Simulation summary

Within r2SCAN+SOC, orthorhombic LaTaO4 (Cmc21, #36) ((100) in-plane biaxial strain of -3%) is found to have an atomic volume of 13.1 Å³/atom. In the lab, unstrained LaTaO4 (Cmc21) shows a volume of 13.70 Å³/atom (diffraction). trigonal RhPt2Ga2 (P-3m1, #164) was studied in vdW-DF3-opt1, where its atomic volume equals 15.4 Å³/atom. trigonal Au3O (P-31m, #162) was studied in r2SCAN-L, where its atomic volume equals 16.1 Å³/atom. MgTiRuIr (F-43m) (+1% biaxial strain in the (111) plane) was studied in PBEsol, where its atomic volume equals 14.5 Å³/atom. Within r2SCAN, tetragonal CoNi2 (I4/mmm, #139) ((001) in-plane biaxial strain of -1%) is found to have an atomic volume of 10.5 Å³/atom. Within r2SCAN, trigonal Li2TiF6 (P-31m, #162) is found to have an atomic volume of 10.0 Å³/atom. In the lab, Li2TiF6 (P42/mnm) shows a volume of 10.64 Å³/atom (diffraction). trigonal MgAs2O6 (P-31m, #162) was studied in AM05, where its atomic volume equals 10.1 Å³/atom. hexagonal La2O3 (P-3m1) was studied in r2SCAN+D3(BJ), where its atomic volume equals 16.3 Å³/atom. As measured, La2O3 (Ia-3) has a volume of 18.62 Å³/atom (diffraction). Within vdW-DF2, tetragonal YAu2Sn (I4/mmm, #139) is found to have an atomic volume of 23.8 Å³/atom. Within SevenNet-l3i5 (machine-learned potential), hexagonal SrCaOTe (P63mc, #186) is found to have an atomic volume of 28.9 Å³/atom. LaYAl2 (Amm2) was studied in optPBE-vdW, where its atomic volume equals 27.8 Å³/atom. Within MACE-MPA-0 (machine-learned potential), trigonal ordered CaAuP0.5Sb0.5 (P3m1, #156) (P = 4 GPa) is found to have an atomic volume of 22.1 Å³/atom. Within r2SCAN, trigonal Hg4Zn2S3Se3 (P3m1, #156) ((0001) in-plane biaxial strain of -2.25%) is found to have an atomic volume of 24.7 Å³/atom. monoclinic ordered K0.5Na0.5NbO3 (Pm, #6) ((001) in-plane biaxial strain of -1.5%) was studied in r2SCAN, where its atomic volume equals 12.6 Å³/atom. Within PBEsol, Sr3Se2Te (P-3m1) is found to have an atomic volume of 31.9 Å³/atom. Within r2SCAN, monoclinic CaZnP (C2/m, #12) (+1% axial strain in the [010] direction) is found to have an atomic volume of 21.2 Å³/atom. Within r2SCAN, cubic Mg2AuAg (Fm-3m, #225) is found to have an atomic volume of 17.6 Å³/atom. Within BEEF-vdW, cubic Mg2Pt6B (Fm-3m, #225) is found to have an atomic volume of 15.2 Å³/atom. Within MACE-MPA-0 (machine-learned potential), tetragonal BaRuP (P4/nmm, #129) is found to have an atomic volume of 27.0 Å³/atom. trigonal NaSnGaF6 (P312, #149) was studied in PET-MAD-S 1.6 (machine-learned potential), where its atomic volume equals 14.4 Å³/atom. cubic ordered Mg0.75Zn0.25S (P-43m, #215) was studied in PBEsol, where its atomic volume equals 21.7 Å³/atom. monoclinic Cs2Cd2SSe2 (C2/m, #12) ((100) in-plane biaxial strain of +2%) was studied in HSE06, where its atomic volume equals 35.2 Å³/atom. YPd2Sn (Fm-3m) was studied in AM05, where its atomic volume equals 18.7 Å³/atom. When YPd2Sn (Fm-3m) is measured, the volume is 18.81 Å³/atom (diffraction). Within PBEsol+D3, rhombohedral ordered ZnSe0.5Te0.5 (R3m, #160) is found to have an atomic volume of 24.3 Å³/atom. Within r2SCAN, rhombohedral FrOsF6 (R-3m, #166) ((10-10) in-plane biaxial strain of -2%) is found to have an atomic volume of 19.1 Å³/atom. trigonal Sn2SiS3Se3 (P3m1, #156) was studied in r2SCAN+D3(BJ), where its atomic volume equals 23.1 Å³/atom. Within PET-MAD-S 1.6+D3(BJ) (machine-learned potential), Ba2V2O7 (C2/m) is found to have an atomic volume of 18.0 Å³/atom. Within PBEsol, tetragonal Ti2Ta5Hf (I4/mmm, #139) is found to have an atomic volume of 17.7 Å³/atom. orthorhombic Mo3Al5 (Fmm2, #42) was studied in AM05, where its atomic volume equals 15.2 Å³/atom. Within r2SCAN+SOC, tetragonal TiPt6Pd (P4/mmm, #123) (P = 10 GPa) is found to have an atomic volume of 14.5 Å³/atom. Within PBEsol, cubic Ca2PdRh (Fm-3m, #225) is found to have an atomic volume of 19.8 Å³/atom. Within PET-OMat-S (machine-learned potential), hexagonal MnPtGa (P63/mmc) is found to have an atomic volume of 15.1 Å³/atom. As measured, it has a volume of 15.08 Å³/atom (diffraction).